Calculated properties

PBEsol+D3 run on hexagonal GaTe (space group #194), freestanding sheet, thickness of 2 layers finished: electron affinity = 4.09 eV
r²SCAN+D3(BJ) run on Sn2S3Se (space group #8), freestanding sheet, 1L (remark: doubtful) finished: electron affinity = 5.12 eV
HSE06@PBE run on GaInSe2 (space group #160), freestanding sheet, thickness of 3 layers (remark: doubtful) finished: electron affinity = 4.62 eV
PBE run on Zn2SSe (space group #156), (11-20) surface plane, 5.9 Å thick film finished: electron affinity = 3.62 eV
HSE06 run on PbSb2O6-type SrSb2O6 (space group #162), (11-20) surface plane, 5.4 Å thick film finished: electron affinity = 3.95 eV
PBE run on WMoS2Se2, freestanding sheet (remark: doubtful) finished: electron affinity = 4.23 eV
PBE run on CdSiN2 (space group #160), (11-20) surface plane, 4.7 Å thick film finished: electron affinity = 4.58 eV
r²SCAN0 run on cubic AlP, (110) surface plane, 7.7 Å thick film finished: electron affinity = 3.87 eV
revPBE+D3 run on ZnHg2Cd2S5 (space group #44), (100) surface plane, 8.1 Å thick film finished: electron affinity = 4.32 eV
PBEsol run on Sr2N (space group R-3m), (11-20) surface, 7.6 Å film finished: electron affinity = 2.06 eV
PBEsol run on α-Bi2O3 (space group P21/c), (010) surface, 16.2 Å film finished: electron affinity = 3.03 eV
LDA run on PdSeO3, neutral O vacancy defect (3-fold site) in a sheet, 20 atoms per supercell (remark: doubtful) finished: electron affinity = 5.14 eV
PBE+D3 run on CdGeAs2, (110) slab, ~8 Å thick, indexed on the ordered crystal's axes, outermost As replaced by P finished: electron affinity = 4.33 eV
PBE run on Al2NP (space group #115), (100) surface plane, 16.0 Å thick film finished: electron affinity = 4.13 eV
r²SCAN+rVV10 run on Nb2SeS3Br4 (space group #8), freestanding sheet, thickness of 2 layers finished: electron affinity = 4.24 eV
PBE+D3(BJ) run on ZnMgCl4 (space group #12), freestanding sheet, thickness of 2 layers finished: electron affinity = 3.39 eV
HSE06@PBE run on α-PbO2-type SnO2, (001) surface plane, 5.3 Å thick film finished: electron affinity = 6.25 eV [experiment: SnO2 (P42/mnm): electron affinity 4.8 eV]
HSE06 run on SiO2, (100) slab, approximately 8 Å thick finished: electron affinity = 2.02 eV
PBE+D3(BJ) run on Zn5MgO6 (space group #157), (10-10) surface plane, 9.9 Å thick film finished: electron affinity = 4.79 eV
optB86b-vdW run on fluorite CdF2 (space group Fm-3m), (110) surface, 5.6 Å film finished: electron affinity = 4.29 eV [experiment: CdF2 (fluorite, Fm-3m): electron affinity 4 eV (single crystal, photoemission yield)]
r2SCAN run on tetragonal HfO2, (100) surface plane, 5.4 Å thick film finished: electron affinity = 1.84 eV [experiment: HfO2 (phase not stated): electron affinity 2.7 eV]
r²SCAN+rVV10 run on 4H-SnS2, freestanding sheet, thickness of 4 layers finished: electron affinity = 5.39 eV [experiment: SnS2 (P-3m1): electron affinity 4.16 eV (single crystal, 300 K, slight surface contamination, possible band bending, XPS and IPES)]
r²SCAN+rVV10 run on rock salt PbTe (space group #225), (001) surface plane, 9.8 Å thick film finished: electron affinity = 3.68 eV [experiment: PbTe (cubic, Fm-3m): electron affinity 4.6 eV (298 K)]
HSE06@PBE run on CdCl2 (space group #166), freestanding sheet, thickness of 3 layers finished: electron affinity = 3.99 eV
HSE06 run on wurtzite InSb (space group #186), (10-10) surface plane, 8.1 Å thick film finished: electron affinity = 3.72 eV [experiment: InSb (F-43m): electron affinity 4.59 eV]
PBE+D3(BJ) run on SnMg2Br6 (space group #12), freestanding sheet, 1L finished: electron affinity = 3.41 eV
PBE run on InGaAs2 (space group Cm), (010) surface, 10.5 Å film finished: electron affinity = 4.16 eV
PBE run on AlGaN2 (space group #156), (11-20) surface plane, 4.7 Å thick film finished: electron affinity = 3.80 eV
LDA run on In2Si2O7 (space group #12), (110) surface plane, 15.6 Å thick film finished: electron affinity = 5.39 eV
r2SCAN run on TiCs2PCl (space group #187), (11-20) surface plane, 6.4 Å thick film finished: electron affinity = 2.44 eV
PBE run on TiZrSr2O6 (space group #87), (100) surface plane, 11.2 Å thick film finished: electron affinity = 3.21 eV
RPBE run on Cd2BaP2 (space group #164), (10-11) surface plane, 10.3 Å thick film finished: electron affinity = 2.47 eV